Within r²SCAN, NiLiO2 (C2/m, #12) is found to have a density of 4.89 g/cm³, an energy above competing phases of 18 meV/atom and a cohesive energy of 4.52 eV/atom. In experiments on NiLiO2 (R-3m), the density is 4.8 g/cm³.
Ba2NiCoO6 (P-3m1) was studied in r²SCAN, where its density equals 6.12 g/cm³, its energy above competing phases equals 5 meV/atom and its cohesive energy equals 5.05 eV/atom.
Rb2SbCl6 (C2/m, #12) was studied in r²SCAN, where its volume equals 29.8 Å³ per atom. In the lab, Rb2SbCl6 (Fm-3m) shows a volume of 28.96 Å³/atom (293 K, diffraction).
half-Heusler SnInLi was studied in r²SCAN, where its formation energy equals -0.27 eV per atom.
FeCu2SiSe4 (I-42m, #121) was studied in r²SCAN, where its volume equals 21.1 Å³ per atom.
Hf4Pr2O11 (C2, #5) was studied in PBE, where its formation energy equals -3.35 eV per atom.
Within r²SCAN, B2O3 (P32, #145) is found to have a magnetic moment of 0.00 μB per atom.
CuTiF4 (P21/c) was studied in r2SCAN+rVV10, where its volume equals 12.4 Å³ per atom.